DFT results

At the r2SCAN level, MnFeSe2 in P-3m1 shows a volume per atom of 18.6 Å^3/atom. At the r2SCAN level, UCN in C2/m shows a volume per atom of 13.4 Å^3/atom. At the r2SCAN+U level, Ni2PtO4 in Cmmm shows a volume per atom of 10.9 Å^3/atom. According to r2SCAN+rVV10, KEuGeS4 in P21 has a volume per atom of 25.6 Å^3/atom. As measured, it has a volume of 25.33 Å³/atom (167 K, diffraction). According to r2SCAN, Gd3AgGa5 in P-62m has a volume per atom of 21.0 Å^3/atom. At the r2SCAN+U level, RbVCl3 in Pm-3m shows a volume per atom of 25.2 Å^3/atom. Measurements on RbVCl3 (P63/mmc) find a volume of 25.77 Å³/atom (diffraction). At the PBEsol level, Tl2CdHfSe4 in I-42m shows a volume per atom of 27.0 Å^3/atom. According to r2SCAN, AuUTe in Pnma has a volume per atom of 27.5 Å^3/atom. At the r2SCAN+rVV10 level, TiSBr in Pmmn shows a volume per atom of 21.6 Å^3/atom. According to r2SCAN+rVV10, Li7Y3Ag2P6 in P31m has a volume per atom of 16.4 Å^3/atom. At the r2SCAN level, Ir2B3 in C2/m shows a volume per atom of 10.1 Å^3/atom. According to r2SCAN, Rb3VO4 (rubidium orthovanadate) in Pmn2_1 has a volume per atom of 21.3 Å^3/atom. According to HSE06+D3, Sr2MgBr6 in P-31m has a volume per atom of 32.3 Å^3/atom. According to HSEsol, RbGeCl3 (rubidium germanium chloride) in P2_1/m has a volume per atom of 30.4 Å^3/atom. When it is measured, the volume is 30.86 Å³/atom (diffraction). At the PBE level, Tl2BaF4 in I4/mmm shows a volume per atom of 24.5 Å^3/atom. At the r2SCAN level, KRhSb in P4/nmm shows a volume per atom of 31.9 Å^3/atom. At the r2SCAN+U level, double perovskite Ba2ZnUO6 shows a volume per atom of 14.8 Å^3/atom. According to r2SCAN+U, CoMnO2 in Pmn2_1 has a volume per atom of 13.2 Å^3/atom. At the r2SCAN+rVV10 level, RbTlRe2O8 in I-4 shows a volume per atom of 17.8 Å^3/atom. According to r2SCAN, Pd2CrO5 in C2/m has a volume per atom of 15.2 Å^3/atom. At the r2SCAN level, Rb2KAu7 in P3m1 shows a volume per atom of 26.5 Å^3/atom. At the r2SCAN level, TiNiBe in Pnma shows a volume per atom of 11.8 Å^3/atom. According to r2SCAN, Ti2CuBe3 in R-3m has a volume per atom of 11.6 Å^3/atom. According to r2SCAN, Gd2MnFeC4 in Pmm2 has a volume per atom of 12.8 Å^3/atom. At the vdW-DF-cx level, KBaBi in F-43m shows a volume per atom of 47.3 Å^3/atom. According to r2SCAN, SrCaZn2Pb2 in P3m1 has a volume per atom of 26.4 Å^3/atom. At the r2SCAN level, U4HfN5 in I4/mmm shows a volume per atom of 14.0 Å^3/atom. According to PBE, InBr3 (indium(III) bromide) in C2/m has a volume per atom of 37.9 Å^3/atom. At the HSE06 level, BeSiN2 (beryllium silicon nitride) in P-4m2 shows a volume per atom of 8.2 Å^3/atom. When BeSiN2 (Pna21) is measured, the volume is 8.36 Å³/atom (diffraction). At the r2SCAN level, ZrTa5B6C4 in R-3m shows a volume per atom of 9.7 Å^3/atom. At the r2SCAN+U level, cubic perovskite RbUO3 shows a volume per atom of 16.3 Å^3/atom. Measurements on it find a volume of 16.15 Å³/atom (diffraction). At the r2SCAN+rVV10 level, NaSmB4O8 in P2_12_12 shows a volume per atom of 10.9 Å^3/atom.